Computed values

* Ge2SiN4 (space group Cc), -1.5% biaxial strain in the (100) plane: HSE06@PBE computed energy band gap 4.19 eV
* CoSnF6 (space group Fm-3m): hybrid DFT (HSE06) largest local magnetic moment (spin contribution) 2.789 Bohr magnetons
* KCo2In9 (space group P6/mmm), +3% (10-10) biaxial strain: DFT (r2SCAN) cell length c 4.362 Å, crystal density 6.762 g cm⁻³, average nearest-neighbor distance ⟨d_NN⟩ 2.806 Å, shortest center-to-vertex distance in the K coordination polyhedron 3.788 Å, d_max from K to its first coordination shell 4.511 Å, (10-10) out-of-plane strain -2.077 % [experimental value: unstrained KCo2In9 (P6/mmm): a = 8.791, c = 4.236 Å (293 K, diffraction)]
* TiVGe2 (space group Pmmm), at 1.5 GPa: DFT (PBEsol) d_max from Ge to its first coordination shell 2.918 Å, (V − V_0)/V_0 -1.039 %